First-principles data

According to r²SCAN, LaCsS2(0001) (R-3m, no. 166) has an E_surf of 0.40 J/m^2.
According to r²SCAN, WC-type VN (P-6m2) has a volume per atom of 8.5 Å³ per atom. In the lab, VN (Fm-3m) shows a volume of 8.77 Å³/atom (diffraction).
At the r²SCAN, intrinsic part, bands filled at 300 K level, Nb3SbTe3 (P6_3/m, no. 176) shows a r2SCAN spin Hall conductivity with spin polarization parallel to the spin current of 195 ħ/e S/cm and a spin Hall conductivity (r2SCAN) of -124 ħ/e S/cm.
At the r²SCAN+U+rVV10 level, Sr3Fe3SbSi2O14 (P321) shows a volume per atom of 13.3 Å³ per atom.
According to r²SCAN, Ta3C (R-3m, no. 166) has a formation energy of -0.43 eV/atom.
According to HSE06, ZnInAlO4 (Cmcm) has a theoretical min. direct gap of 3.50 eV.
According to strained cells' levels (r²SCAN, without spin-orbit coupling), Sc2YN3 (P-3m1, no. 164) has an electron deformation potential of 4.8 eV.
According to PBE0, CaHfBr6 (R-3) has a magnetization M of 0.00 μB per atom.
At the r²SCAN with independent particles and HSE06's gap, where absorption reaches 1 per μm level, ZnMoO4 (P-1) (remark: by direct transitions alone, 0.07 eV above the indirect gap) shows an optical absorption edge taken at α = 1 μm⁻¹ of 5.38 eV.
At the B3LYP level, ordered CuGa0.5Al0.5SeS (C2, no. 5) shows a total (electronic + ionic) dielectric constant of 9.0.
According to r²SCAN, Bi2ZnZr6 (P-62m, no. 189) has a bulk modulus K of 108 GPa.
At the r²SCAN level, CsTa(PO4)2 (C2/m) shows a formation energy of -2.69 eV/atom.
At the r²SCAN level, SnCoLa4(110) (C2/m, no. 12) shows an electron work function of 3.07 eV.
According to r²SCAN, inverse spinel dizinc stannate(110) (Imma, no. 74) has an E_surf of 1.19 J/m^2.
According to r²SCAN, GaFeMn(103) (P4/nmm, no. 129) has an E_surf of 1.64 J/m^2.
According to HSE06, Hg3SeS2 (Cc, no. 9) (remark: k-mesh untested) has a κL along a at 300 K (HSE06, BTE) of 0.71 W/m·K, a κL along b at 300 K (BTE, HSE06) of 0.73 W/m·K, a lattice thermal conductivity along the c axis at 300 K (BTE, HSE06) of 0.71 W/m·K, a directionally averaged lattice thermal conductivity κL of the isotopically pure crystal at 300 K from the HSE06 phonon BTE of 0.71 W/m·K and a lattice thermal conductivity along the most conductive direction at 300 K from the Boltzmann transport equation with HSE06 of 0.73 W/m·K.